Calculated properties

CdCu₃O₄, atomically thin sheet, in the CdSn₃O₄ lattice
functional: PBEsol
D(E) averaged from about 0.2 eV below to about 0.2 eV above EF: 0.395 states/eV per atom

N₈SiZr₅ in F4̄3m
functional: PET-OMat-S (machine-learned potential)
longitudinal sound velocity vl (polycrystalline): 7.761 km/s
transverse elastic wave velocity in the polycrystal: 4.124 km/s
θD from the mean sound velocity: 585.5 K

ordered Zr₀.₅Ti₀.₅SnSe₄, atomically thin sheet, in the ZrTiSn₂S₈ lattice
functional: PBEsol
conduction band minimum below the vacuum level: 5.14 eV

Ba₂CaS₆W in I4/m
functional: HSE06@PBE
computed direct band gap: 1.403 eV

ordered NiGe₀.₂₅Si₀.₇₅ in Pm, (001)-plane biaxial strain: +1.6%, cell clamped out of plane
functional: PBE
D(E) averaged from about 0.2 eV below to about 0.2 eV above EF: 0.300 states/eV per atom
elastic strain energy: 7.149 meV per atom
average in-plane stress (tensile positive): 5.506 GPa

chalcopyrite As₂MgSi
functional: SevenNet-0 (machine-learned potential)
isotropic shear modulus μ (Hill approximation): 19.71 GPa
polycrystalline Young's modulus (Hill): 53.15 GPa
C11: 80.81 GPa
C12: 51.94 GPa
C13: 47.24 GPa
C33: 73.71 GPa

C₃GeSn₄ in R3m, (0001) biaxial strain, ε = +2.4%
functional: LDA
D(E) averaged from about 0.2 eV below to about 0.2 eV above EF: 0.152 states/eV per atom
average in-plane stress (tensile positive): 4.714 GPa

Janus SSeSn, P3m1 site ordering, fraction of unlike pairs = 50%
functional: r2SCAN+D3(BJ)
volume per atom: 24.6 A^3/atom

ordered GeSe₀.₄Te₀.₆ in R3̄m, pressurized to 2 GPa
functional: HSE06
computed energy gap: 0.33 eV

MoNbS₄ in P6̄m2, (0001) biaxial strain, ε = +2%
functional: WC
remark: doubtful: it includes the strain energy of another functional's geometry
elastic strain energy: 11.01 meV per atom

Si
functional: GW (G₀W₀@PBE)
remark: doubtful: the step to a band edge, which was taken from another method's bands, may not hold here
computed energy gap: 1.07 eV
measured: band gap = 1.12 eV (diamond structure)

SSe₃SnZr, atomically thin sheet
functional: r2SCAN+SOC
remark: doubtful
conduction band minimum below the vacuum level: 5.96 eV

ordered Ga₀.₇₅Al₀.₂₅N in Pm, (001) biaxial strain, ε = +2%
functional: PBEsol
a: 5.245 Å
unit-cell edge length b: 3.228 Å
lattice parameter c: 5.409 Å
ρ_calc: 5.298 g/cm³
average distance from each atom to its closest neighbor: 1.932 Å
min. Ga–1NN distance: 1.944 Å

Mo2S3Se in P3m1
functional: vdW-DF-cx
conduction-band effective mass: 0.60 mₑ

ClFK₂ in P4/mmm
functional: PBEsol
ΔHf: -2.26 eV/atom

GeSi₅W₃ in Imm2
functional: PBE
remark: doubtful
D(E) averaged from about 0.2 eV below to about 0.2 eV above EF: 0.110 states/eV per atom

willemite-II N₄Si₃, pressurized to 3 GPa
functional: PBE
computed energy gap: 4.16 eV
measured: N4Si3 (Fd-3m) at ambient pressure: band gap = 4.85 eV (powder, soft X-ray emission and absorption)

CsInCl3 in P63/mmc
functional: PBE
D(E) averaged from about 0.2 eV below to about 0.2 eV above EF: 0.818 states/eV per atom

MgO₄SiZn in Imma
functional: PBE+D3(BJ)
remark: doubtful: it includes the strain energy of another functional's geometry
ΔHf: -2.42 eV/atom

CaO₈V₄ in R3̄m
functional: PBEsol
total magnetic moment per atom: 0.32 μB per atom

Cu₆Ga₂Gd₃ in Im3̄m
functional: PBE+U
a: 9.218 Å

ordered Ge₀.₅Si₀.₅O₂ in I4̄, (001) biaxial strain, ε = +1.5%
functional: PBE
volume per atom: 16.3 A^3/atom

InN₄Sc₂Y in Cmmm
functional: PBE
volume per atom: 12.8 A^3/atom

AgLi in Cmcm
functional: PBEsol
computed energy gap: 0.00 eV